Calculated properties

1. Li2CdCoF6 [R3, rhombohedral]: r2SCAN+U shifted to the HSE06 gap refractive index at 589 nm (across c) 1.53, refractive index at 589 nm (along c) 1.52
2. Cs2Mg(H2P2O7)2·2H2O [P-1, triclinic]: r2SCAN shifted to the HSE06 gap refractive index at 589 nm (at 45° from a) 1.52, refractive index at 589 nm (at 45° from b) 1.53, refractive index at 589 nm (at 22° from c) 1.56
3. Pr2MgPtO6 [P2_1/c, monoclinic]: r2SCAN shifted to the HSE06 gap refractive index at 589 nm (at 52° from c) 2.19, refractive index at 589 nm (along b) 2.23, refractive index at 589 nm (at 17° from a) 2.23
4. ThS2Cl2 [C2/m, monoclinic]: r2SCAN+rVV10 shifted to the HSE06 gap refractive index at 589 nm (at 51° from c) 2.04, refractive index at 589 nm (along b) 2.12, refractive index at 589 nm (at 30° from a) 2.19
5. K3In2RhO6 [C2/m, monoclinic]: r2SCAN shifted to the HSE06 gap refractive index at 589 nm (perpendicular to the ab plane) 1.94, refractive index at 589 nm (along a) 2.11, refractive index at 589 nm (along b) 2.11
6. Ca2(Cl2)(SO4)2 [C2/m, monoclinic]: r2SCAN shifted to the HSE06 gap refractive index at 589 nm (along b) 1.57, refractive index at 589 nm (along a) 1.58, refractive index at 589 nm (perpendicular to the ab plane) 1.69
7. RbEuW2O8 [C2/c]: r2SCAN shifted to the HSE06 gap refractive index at 589 nm (at 29° from c) 2.00, refractive index at 589 nm (at 21° from a) 2.04, refractive index at 589 nm (at 17° from b) 2.06
8. CsKCdH4 [Cmcm, orthorhombic]: r2SCAN shifted to the HSE06 gap refractive index at 589 nm (along a) 1.76, refractive index at 589 nm (along b) 1.77, refractive index at 589 nm (along c) 1.75
9. Ca3Be2TiSi2As6O20 [P-3c1]: r2SCAN shifted to the HSE06 gap refractive index at 589 nm (across c) 1.89, refractive index at 589 nm (along c) 1.85
10. C30H30Dy2N2O16 [P-1, triclinic]: r2SCAN+rVV10 shifted to the HSE06 gap refractive index at 589 nm (at 43° from c) 1.73, refractive index at 589 nm (nearly perpendicular to the bc plane) 1.75, refractive index at 589 nm (at 16° from b) 1.79
11. CaNb2O6 [Pbam]: r2SCAN shifted to the HSE06 gap refractive index at 589 nm (along a) 2.11, refractive index at 589 nm (along b) 2.20, refractive index at 589 nm (along c) 2.25; vs expt.: CaNb2O6 (Pbcn): refractive index 2.19 (along c, immersion in S-Se melts); CaNb2O6 (fersmite, Pbcn): refractive index 2.19 (at 589 nm, greatest principal value, natural mineral, about 6 wt% rare-earth oxides and 2 wt% TiO2)
12. C12H12N2O2 [P2_1/c, monoclinic]: r2SCAN+rVV10 shifted to the HSE06 gap refractive index at 589 nm (along b) 1.66, refractive index at 589 nm (along a) 1.82, refractive index at 589 nm (along c) 1.93
13. Cs3MnBr7 [P4/mbm]: r2SCAN+U+rVV10 shifted to the HSE06 gap refractive index at 589 nm (across c) 1.58, refractive index at 589 nm (along c) 2.28
14. KBaAuS2 [P2/c, monoclinic]: r2SCAN+rVV10 shifted to the HSE06 gap refractive index at 589 nm (along c) 2.09, refractive index at 589 nm (along b) 2.26, refractive index at 589 nm (perpendicular to the bc plane) 2.37
15. Mn3VCl8 [R-3m, rhombohedral]: r2SCAN+U+rVV10 shifted to the HSE06 gap refractive index at 589 nm (across c) 1.89, refractive index at 589 nm (along c) 1.82
16. RbLiErCl5 [C2/c, monoclinic]: r2SCAN+rVV10 shifted to the HSE06 gap refractive index at 589 nm (at 6° from c) 1.65, refractive index at 589 nm (nearly perpendicular to the bc plane) 1.67, refractive index at 589 nm (along b) 1.67
17. CsSr2Cl5 [Immm]: r2SCAN+rVV10 shifted to the HSE06 gap refractive index at 589 nm (along a) 1.68, refractive index at 589 nm (along b) 1.69, refractive index at 589 nm (along c) 1.69
18. Sr2RhSnO6 [P2_1/c, monoclinic]: r2SCAN shifted to the HSE06 gap refractive index at 589 nm (at 17° from c) 0.79, refractive index at 589 nm (along b) 1.15, refractive index at 589 nm (at 52° from a) 3.60
19. C28H18Br4CuF2N2O2 [C2, monoclinic]: r2SCAN+rVV10 shifted to the HSE06 gap refractive index at 589 nm (along b) 1.74, refractive index at 589 nm (along c) 1.82, refractive index at 589 nm (perpendicular to the bc plane) 2.09
20. CsRb2BO3 [Pmmn, orthorhombic]: r2SCAN shifted to the HSE06 gap refractive index at 589 nm (along a) 1.68, refractive index at 589 nm (along b) 1.64, refractive index at 589 nm (along c) 1.70
21. CrNpCl6 [C2/m]: r2SCAN+U+rVV10 shifted to the HSE06 gap refractive index at 589 nm (at 37° from a) 0.10, refractive index at 589 nm (along b) 1.94, refractive index at 589 nm (at 53° from c) 2.07
22. Cs2Pb2Cl5F [Amm2]: r2SCAN shifted to the HSE06 gap + SOC refractive index at 589 nm (along a) 2.22, refractive index at 589 nm (along b) 1.93, refractive index at 589 nm (along c) 2.15
23. Ca2Al3O5(OH)3 [Cmce, orthorhombic]: r2SCAN shifted to the HSE06 gap refractive index at 589 nm (along a) 1.62, refractive index at 589 nm (along b) 1.63, refractive index at 589 nm (along c) 1.63; vs expt.: Ca2Al3O5(OH)3 (orthorhombic): refractive index 1.627 (at 589 nm, mean index)
24. C17H15ClO5 [P-1, triclinic]: r2SCAN+rVV10 shifted to the HSE06 gap refractive index at 589 nm (at 41° from b) 1.65, refractive index at 589 nm (along a) 1.76, refractive index at 589 nm (at 40° from c) 2.09
25. KBa2LaS4 [P2/m]: r2SCAN+rVV10 shifted to the HSE06 gap refractive index at 589 nm (at 42° from c) 2.24, refractive index at 589 nm (along b) 2.27, refractive index at 589 nm (at 23° from a) 2.35
26. Cs2Sr2NpO6 [C2/m, monoclinic]: r2SCAN shifted to the HSE06 gap refractive index at 589 nm (perpendicular to the ab plane) 1.77, refractive index at 589 nm (along a) 1.82, refractive index at 589 nm (along b) 1.83
27. KLiMoO4·H2O [Pbca, orthorhombic]: r2SCAN shifted to the HSE06 gap refractive index at 589 nm (along a) 1.76, refractive index at 589 nm (along b) 1.79, refractive index at 589 nm (along c) 1.75
28. CaZrSi6O15·2H2O [C2/m, monoclinic]: r2SCAN shifted to the HSE06 gap refractive index at 589 nm (at 13° from c) 1.54, refractive index at 589 nm (along b) 1.56, refractive index at 589 nm (at 32° from a) 1.57
29. Sr2Pd(OH)8 [P2_1/c, monoclinic]: r2SCAN shifted to the HSE06 gap refractive index at 589 nm (nearly perpendicular to the ab plane) 1.85, refractive index at 589 nm (along b) 1.86, refractive index at 589 nm (at 4° from a) 1.87
30. NaAtO2F2 [Cmcm, orthorhombic]: r2SCAN shifted to the HSE06 gap refractive index at 589 nm (along a) 1.72, refractive index at 589 nm (along b) 1.74, refractive index at 589 nm (along c) 2.01
31. MnAl2Te4 [I-42m]: r2SCAN+rVV10 shifted to the HSE06 gap refractive index at 589 nm (across c) 2.92, refractive index at 589 nm (along c) 2.98
32. NaFe(SeO3)2 [Pnma]: r2SCAN+U shifted to the HSE06 gap refractive index at 589 nm (along a) 1.94, refractive index at 589 nm (along b) 2.08, refractive index at 589 nm (along c) 2.02